Calculations on Bi substituting for As (next to 4 Ga) in Ga2AlNAs2 [Imm2] (1 in 10) with PBE yield a ΔE_sub of 1.70 eV.
With PBEsol, we obtain for the NiSi(001) surface [Pmmn] (slab thickness = 14.0 Å) a surface energy per unit area of 2.15 J m-2.
With MACE-MPA-0 (machine-learned potential), we obtain for the (10-10) surface of NbReSi [P-62m] (5.9 Å film) a surface energy per unit area of 2.63 J m-2.
Calculations on a 2D form of BiSbSeTe₂ [C2/m] (2 layers thick) with PBE+rVV10L yield an ionization potential of 4.94 eV.
Calculations on KNaSe [Pnma] with WC yield a theoretical E_gap of 1.94 eV.
Calculations on the zinc blende BP(110) surface [F4̄3m] (slab thickness = 11.2 Å) with revPBE yield a theoretical Eg (direct) of 1.147 eV. Measurements on BP (F-43m) find a smallest direct gap of 4.25 eV (film, photo- and electroreflectance).
With revPBE, we obtain for the (010) surface of BiSb3SeTe5 [Cm] (8.5 Å film) an E_vac − E_CBM of 3.95 eV.
With PBEsol, we obtain for a film, in (101̄0) orientation, of GaP (≈10 Å thick, P → N substitution at the outermost P sites) an average nearest-neighbor distance ⟨dNN⟩ of 2.127 Å, a thickness between the outermost atoms of 6.517 Å and a substituent–host nearest-neighbor distance in the film of 1.834 Å.